First-principles data

crystal & symmetry & theory & r2SCAN starting-point direct band gap [eV] & measured \\
\hline
Ag5SbSe4Br2 & Amm2 & r2SCAN & 0.61 & - \\
CuGe₂O₇P & #146 & r2SCAN & 1.13 & - \\
AsInOSr & #160 & r2SCAN & 1.27 & - \\
ClNZn₂ & #122 & r2SCAN & 2.26 & ClNZn2 (Pna21): band gap 3.21 eV \\
potassium magnesium tin selenide K₂MgSnSe₄ & #121 & r2SCAN & 2.53 & - \\
BaICl & Pnma & r2SCAN & 4.12 & - \\
Cu₃S₂TaTe₂ & #35 & r2SCAN & 1.84 & - \\